Simulation summary

When tetragonal ZrPt2Ag [I4/mmm] is calculated with HSEsol, the lowest ω_opt(Γ) (< 0 if imaginary) is 123.7 cm^-1.
We ran r²SCAN on monoclinic MgZnCd2Te4 [Cm] ((010) biaxial strain, ε∥ = +3%, ε⊥ = 0) (remark: doubtful) and found that its average high-frequency dielectric constant is 6.952 and its polarization-averaged long-wavelength refractive index is 2.637.
We ran DD-RSH-CAM on rhombohedral BaAlGaB2O7 [R3] and found that its calculated smallest valence-to-conduction band gap at the same k-point is 8.924 eV.
When BeTe [R-3m] is calculated with HSE06+D3(BJ), the calculated band gap Eg is 2.5 eV. When BeTe (zincblende, F-43m) is measured, the band gap is 2.7 eV.
We ran r²SCAN on cubic HfSi [Fm-3m] and found that its λep is 0.212 and its electron mean free path at 300 K is 11.46 nm.
When cubic TaIrGe [F-43m] is calculated with GGA-PBEsol, the polarization-averaged long-wavelength refractive index is 4.275 and the ne − no is 0.000.
When CdHgZn2S4 [Cm] (-1.5% uniaxial strain along [010]) is calculated with Stillinger-Weber (force field), the strain energy is 1.532 meV per atom and the uniaxial tensile stress (negative in compression) is -1.411 GPa.
We ran SCAN on cubic WMnCrAl [F-43m] and found that its density of electronic states g(E) within roughly 0.2 eV on either side of the Fermi level is 0.676 states/eV per atom, its mean magnitude of the group velocity on the Fermi surface is 2.280 10⁵ m/s, its spin polarization near the Fermi level is -97.94 % and its maximum site-projected spin moment is 1.510 μ_B.
We ran HSE on cubic NbCo4Al [F-43m] (under uniaxial strain of +1.5% in the [001] direction) (remark: without LO-TO splitting) and found that its maximum zone-center phonon frequency (no LO-TO splitting) is 397 cm^-1.
When Sr2CuZn [Amm2] (on the lattice of Sr2IrZn) is calculated with HSE, the calculated band gap Eg is 0.0 eV.
We ran r2SCAN+D3(BJ) on FrLuS2 [P63/mmc] and found that its low-frequency dielectric constant is 12.
We ran MS-PBEl on Ti3Sn [Cmcm] and found that its density of electronic states g(E) within roughly 0.2 eV on either side of the Fermi level is 0.921 states/eV per atom.
We ran RPA@r2SCAN on trigonal Ti3C2 [P-3m1] and found that its formation enthalpy is -0.8 eV/atom.
When tetragonal TiAgZnCd [P4mm] is calculated with r²SCAN, the ρph(300 K) in the ab plane is 17.11 micro-ohm cm, the 300 K lattice-scattering resistivity along c is 26.88 micro-ohm cm, the λep is 0.353 and the electron mean free path at 300 K is 6.393 nm.
We ran HSE on La4Cu2AuGe [Pmm2] and found that its density of electronic states g(E) within roughly 0.4 eV on either side of the Fermi level is 0.842 states/eV per atom, its highest Gamma-point phonon wavenumber of the calculated cell is 148.0 cm^-1 and its ΔH_mix relative to La4Au3Ge (Pmm2) and La4Cu3Ge (Pmm2) is -3.483 meV per atom.
We ran r²SCAN on orthorhombic Ti2SnO6 [Ima2] (remark: doubtful) and found that its hole eff. mass (directional harmonic avg.) is 4.914 m_e.